Simulation summary

- MoWS2Te2 (space group P3m1): PBE+D3(BJ) (remark: without LO-TO splitting) highest Γ-point phonon frequency 414 cm^-1
- zinc-blende ZnS (space group F-43m), uniaxial [001] strain of +1.6%: PET-OMAD-S (machine-learned potential) (remark: without LO-TO splitting) highest Γ-point phonon frequency 278 cm^-1; vs experimental value: unstrained ZnS (F-43m): highest zone-centre phonon = 277.5 cm⁻¹ (16 K, Raman scattering)
- SbVS4 (space group P-6m2): DFT-HSE06 net spin moment 0.23 μB per atom
- wurtzite InAs (space group P63mc): r²SCAN+D3(BJ) Debye temperature ΘD from the average sound velocity 246.7 K; vs experimental value: InAs (F-43m): Debye temperature = 249 K (bulk value)
- SnSiC2 (space group P3m1), -2.25% (0001) biaxial strain, out-of-plane dimension fixed: MACE-MPA-0 (machine-learned potential) minimum optical phonon frequency ω_min at the Γ point (imaginary modes negative) 151.8 cm^-1
- Ti4CN3 (space group Cmmm), +1.6% biaxial strain in the (010) plane: DFT-PBEsol unit cell dimension a 6.080 angstrom, b-axis length 8.405 angstrom, c-axis lattice parameter 3.034 angstrom, mass per unit volume 5.258 g/cc, mean nearest-neighbour distance 2.099 angstrom, shortest center-to-vertex distance in the C coordination polyhedron 2.092 angstrom
- FeCo (space group Cmmm): DFT-PBE net spin moment 2.18 μB per atom; vs experimental value: FeCo (ordered CsCl type, Pm-3m): saturation moment per atom = 2.5 μB (298 K, atomically ordered, approximate value)
- Mg2ZnO3 (space group P-3m1), -2.4% uniaxial strain along [0001]: DFT-PBE minimum optical phonon frequency ω_min at the Γ point (imaginary modes negative) 139.3 cm^-1, mean high-frequency relative permittivity 3.719, mean long-wavelength refractive index 1.928
- B3P2As (space group I-4m2): GFN1-xTB (tight binding) (remark: without LO-TO splitting) highest Γ-point phonon frequency 764 cm^-1
- NaI (space group Fm-3m): GLLB-SC hole conductivity effective mass (directional harmonic mean) 0.896 m_e
- TiAlGeN (space group P-6m2), under an applied pressure of 3 GPa: DFT (LDA) volume 14.6 Å^3/atom
- Mo4Se7Te (space group Pm), (001) biaxial strain, ε = +3%: GFN1-xTB (tight binding) (remark: doubtful: it relaxed to a cell whose proportions differ from the given one's by over 8%) hole conductivity effective mass (directional harmonic mean) 0.523 m_e, strain energy 15.57 meV atom⁻¹, mean in-plane stress σ∥ (positive = tensile) 3.943 GPa
- HfRu2TiO8 (space group P4mm): DFT-PBEsol (remark: doubtful) hole conductivity effective mass (directional harmonic mean) 2.479 m_e
- VAlGe2 (space group R3m), under an applied pressure of 5 GPa: DFT-PBEsol volume 17.0 Å^3/atom
- B2NP (space group P-6m2), under an applied pressure of 6 GPa: PBE+D3(BJ) unit cell dimension a 2.886 angstrom, c-axis lattice parameter 5.928 angstrom, mass per unit volume 2.586 g/cc, mean nearest-neighbour distance 1.666 angstrom, shortest center-to-vertex distance in the B coordination polyhedron 1.666 angstrom, longest B bond length in the first coordination shell 1.666 angstrom
- Sn2Co3S2 (space group R-3m), (0001) biaxial strain, ε = +1%: DFT-PBEsol net spin moment 0.14 μB per atom; vs experimental value: Sn2Co3S2 (R-3m): net moment = 0.129 μB/atom (roughly, at 2 K, by SQUID magnetometry, on a single crystal)
- CaFCl (space group P63/mmc), uniaxial [1-100] strain of +1.5%: DFT-PBE volume 18.7 Å^3/atom; vs experimental value: unstrained CaFCl (P4/nmm): volume = 17.23 Å³/atom (diffraction)
- Mg2GeZnO4 (space group P4mm): AM05 CBM effective mass 0.42 m_e
- In (space group R-3m): DFT-PBE average DOS within approximately ±0.4 eV of the Fermi level 0.454 states/eV per atom, frequency of the highest optical mode at Γ in the computed cell 111.2 cm^-1
- ZrGeSi2O8 (space group C2/m), under an applied pressure of 8 GPa: DFT-r2SCAN computed electronic band gap 3.68 eV
- Na3SrYSe4 (space group P-43m): DFT (LDA) computed electronic band gap 2.13 eV
- Pb2SO5 (space group C2/m): DFT-PBEsol (remark: doubtful) hole conductivity effective mass (directional harmonic mean) 1.748 m_e
- Rh2Co3Cu3Al8 (space group Pmm2), +3.38% shear strain between [100] and [010]: DFT-PBEsol net spin moment 0.04 μB per atom
- SiC (space group P-6m2): PBEsol0 computed lowest direct bandgap 4.572 eV; vs experimental value: SiC (cubic, F-43m): smallest direct gap = 6.0 eV (300 K)
- AlBaBO3F2 (space group P-62c): PBE+D3(BJ) computed electronic band gap 6.24 eV; vs experimental value: optical gap = 7.52 eV (UV absorption edge)
- A15 Mo3Si: PET-OMat-S (machine-learned potential) volume 14.7 Å^3/atom; vs experimental value: volume = 14.58 Å³/atom (diffraction)
- Ag2AuCo (space group Pmm2): DFT-PBE average DOS within approximately ±0.2 eV of the Fermi level 0.999 states/eV per atom, electron spin polarization in an energy window around EF -72.27 %, largest atomic spin magnetic moment 1.849 μ_B
- Sn3MgS4 (space group Pmm2), under an applied pressure of 4.5 GPa: rev-vdW-DF2 mass per unit volume 4.882 g/cc, mean nearest-neighbour distance 2.666 angstrom, average of the 4 shortest interatomic distances from the S site 2.751 angstrom
- Ni4SiGeO8 (space group F-43m), -4.5% (001) biaxial strain, out-of-plane dimension fixed: DFT-PBE hole conductivity effective mass (directional harmonic mean) 1.547 m_e, largest atomic spin magnetic moment 1.549 μ_B, strain energy 63.90 meV atom⁻¹, mean in-plane stress σ∥ (positive = tensile) -24.84 GPa
- Sn5SbAs6 (space group Cm): PBE+D3(BJ) average DOS within approximately ±0.4 eV of the Fermi level 0.389 states/eV per atom
- ScLaO3 (space group P3m1), under an applied pressure of 4 GPa: DFT-r2SCAN (remark: doubtful) hole conductivity effective mass (directional harmonic mean) 2.074 m_e
- TiGeSi2N4O2 (space group P1), uniaxial [010] strain of +2%: PET-OMAD-S (machine-learned potential) volume 13.6 Å^3/atom